First-principles data

La3LuO6 (space group P3m1), +1.2% uniaxial strain along [0001] by DFT (r2SCAN) → minimum optical phonon frequency ω_min at the Γ point (imaginary modes negative) 55.95 cm-1, relative permittivity εr (electronic contribution, averaged over directions) 4.401, mean long-wavelength refractive index 2.098, double refraction (ne − no) -0.039
InSb-I, +3% biaxial (001) strain at constant perpendicular cell length by TASK → calculated energy band gap 0.00 eV [experiment: unstrained InSb (zincblende, F-43m): band gap = 0.18 eV (298 K)]
ZnBe3SeTe3 (space group Pm), -1% isotropic strain within the (100) plane by MVS → calculated minimum vertical band gap 2.323 eV
In4NSbPAs (space group Cm), ε_[010] = +0.75%, uniaxial by DFT-PBEsol → minimum optical phonon frequency ω_min at the Γ point (imaginary modes negative) 37.02 cm-1
Ca4AsBiO (space group I4mm) by DFT-PBEsol (remark: without LO-TO splitting) → highest phonon wavenumber at q = 0 (without LO–TO splitting) 360 cm-1
HfCu3SeS3 (space group R3m) by hybrid DFT (HSE06) → DOS near EF (about ±0.4 eV) 0.624 states/eV per atom, enthalpy of mixing ΔH_mix from the P-43m end members HfCu3S4 and HfCu3Se4 -4.750 meV per atom
VTaSiC3 (space group P3m1) by DFT (LDA) (remark: doubtful: it includes the strain energy of another functional's geometry) → formation enthalpy 0.10 eV/atom
ordered In0.8Ga0.2As0.8Sb0.2 (space group I-4m2), +1.5% biaxial (001) strain at constant perpendicular cell length by DFT-PBEsol (remark: without LO-TO splitting) → highest phonon wavenumber at q = 0 (without LO–TO splitting) 225 cm-1
MgZn3S3Te (space group Pmn21) by MACE-MPA-0 (machine-learned potential) (remark: without LO-TO splitting) → highest phonon wavenumber at q = 0 (without LO–TO splitting) 305 cm-1
PtSnTiSe6 (space group P3m1), +2.4% isotropic strain within the (0001) plane by r2SCAN+D3(BJ) → out-of-plane strain ε⊥ for the (0001) orientation -2.778 %
LaSbO4 (space group I41/a) by HISS → volume 14.1 A^3/atom
Cu6TaTi2 (space group P6/mmm) by optB88-vdW → DOS near EF (about ±0.2 eV) 0.549 states/eV per atom
LaZn2Al2 (space group P4/mmm) by WC → volume 19.3 A^3/atom [experiment: LaZn2Al2 (I4/mmm): volume = 20.29 Å³/atom (diffraction)]
ZnPtAgHf (space group I-4m2), using the HfRhPtZn cell parameters by DFT (r2SCAN) → bulk resistivity at room temperature 30.0 μΩ-cm
RbK3Na4S4 (space group I4mm), +5.4% shear strain between [100] and [001] by DFT-PBEsol → energy relative to the unstrained structure 2.886 meV per atom, shearing stress 0.666 GPa
Zn2MgBeS4 (space group P-42m), -1.5% isotropic strain within the (100) plane by DFT-PBEsol (remark: without LO-TO splitting) → highest phonon wavenumber at q = 0 (without LO–TO splitting) 513 cm-1
HgYCsF6 (space group P312), ε_[0001] = +1%, uniaxial by HSE06+BSE → binding energy of the lowest zero-momentum exciton 2.294 eV, lowest dipole-allowed exciton energy 3.819 eV, index of refraction at 589 nm (excitons included) 1.544
ZrNbMoCu (space group F-43m) by DFT-PBEsol → calculated energy band gap 0.00 eV
YZn3As3 (space group P63/mmc) by DFT (r2SCAN) → electron effective mass m* 0.48 m₀
Ba2N2F (space group C2/c), +1% isotropic strain within the (001) plane by hybrid DFT (HSE06) → volume 20.4 A^3/atom
Ru2YMg2 (space group I4/mmm) by hybrid DFT (HSE06) → formation enthalpy 0.00 eV/atom
SrSiN2 (space group I-42d), using the SrGeN2 cell parameters by GW (G₀W₀@HSE06) → calculated minimum vertical band gap 4.772 eV [experiment: unstrained SrSiN2 (P21/c): optical gap = 4.2 eV (roughly, at an unstated temperature)]
cotunnite HfO2 by RS-DDH → calculated energy band gap 5.15 eV [experiment: HfO2 (phase not stated): band gap = 5.5 eV (bulk)]
Ir2WV (space group Cmmm) by DFT-PBEsol → VRH Poisson's ratio 0.282, polycrystalline P-wave velocity 5.543 km s⁻¹, polycrystalline transverse sound velocity 3.054 km s⁻¹, ΘD (elastic) 418.9 K